Computed values

Formula  Space group  Case  Method  Atomic volume [Å³/atom]  lab value
NbHfS₄ (niobium hafnium sulfide)  P3̄m1, trigonal  -  PBE+D3(BJ)  19.9  -
L12 MnPd₃  -  -  GGA-PBEsol  14.3  MnPd3 (I4/mmm): volume = 14.83 Å³/atom (diffraction)
In2GaAlSb4  Pm  -  GGA-PBE  33.2  -
AuNiPdSb (gold nickel palladium antimonide)  P3m1, trigonal  -  GGA-PBEsol  18.4  -
In2GaAlS6  Cm  +1% biaxial strain in the (010) plane  GGA-PBEsol  22.2  -
Li3MoI6  Fm-3m  at 15 GPa  GGA-PBEsol  24.8  -
HgI₂NP  Amm2, orthorhombic  at 4 GPa  optB88-vdW  26.7  -
AlGeNTi  P6̄m2, hexagonal  -  rev-vdW-DF2  16.4  -